Simulation summary

compound & space group & case & functional & remark & result & expt. \\
\hline
cubic ZrTc4Ge3 & Im-3m & - & r²SCAN & - & bulk modulus 223 GPa & - \\
tetragonal CdZn3Mn4S8 & P-4 & gap: own, wavelength: 193, period: 100, width: 30, height: 150 & r²SCAN, with independent particles & - & film's refractive index n at 193 nm 2.16; film's extinction coefficient k at 193 nm 1.16 & - \\
hexagonal SrNi2Ge (0001) surface & P63/mmc & no spin & GGA-PBEsol & - & surface energy 1.03 J/m² & - \\
Ag3Be8Ga2AlO14 & P-3m1 & - & r²SCAN & - & bulk modulus 195 GPa & - \\
Cu2ZnSiTe3S & Cm & - & HSE06 & - & calculated least direct gap 1.26 eV; calculated band gap with spin-orbit coupling 1.01 eV & - \\
ScHf3C4 & Cmmm & - & r²SCAN & - & magnetic moment 0.00 μB per atom & - \\
orthorhombic sulfur tetrafluoride & Fdd2 & - & r²SCAN+rVV10 & - & shear modulus 3 GPa; Young's modulus 7 GPa & - \\
rhombohedral Ag4Co3IrO8 & R-3m & - & r²SCAN+U & - & density 8.39 g/cm³; energy above competing phases 61 meV/atom & - \\
monoclinic MgAu2O4 & C2/c & - & r²SCAN & - & shear modulus 58 GPa; Young's modulus 147 GPa & - \\
monoclinic RbMgAsO4 & P21/m & - & HSE06 & - & calculated band gap 5.54 eV & - \\
trigonal Tl6Ge2O7 & P-3 & - & HSE06 & - & assured complexity factor of the electrons in HSE06 1.1; assured density-of-states mass of the electrons in HSE06 0.44 mₑ; least vertical distance from the electrons' band to the next, near its edge, in HSE06, up to 5 eV 0.33 eV; mean mass of the heavier carrier in HSE06 1.14 mₑ & - \\
monoclinic Li3Zr3TiNi4In3Pb & Cm & - & HSE06 & - & volume 16.1 Å³ per atom & - \\
monoclinic silver thiophosphate & C2 & - & r²SCAN+rVV10 & - & volume 20.8 Å³ per atom & Ag3PS4 (Pmn21): volume 21.32 Å³/atom (diffraction) \\
PtGeS & P213 & carriers: both & a model fitted to full electron-phonon transport (PBEsol, on bands fitted to HSE06's, with spin-orbit coupling) & - & best power factor with holes, as a mean over directions, by a model fitted to full matrix elements 59 μW/(cm K²) & - \\
orthorhombic LaOS & Cmce & - & r²SCAN & - & calculated band gap 1.83 eV & band gap 2.56 eV (powder, diffuse reflectance) \\
Ba3HfTa2S9 & P63/mmc & (10-12) surface & r²SCAN & perhaps lowered by a distortion & surface energy 0.64 J/m² & - \\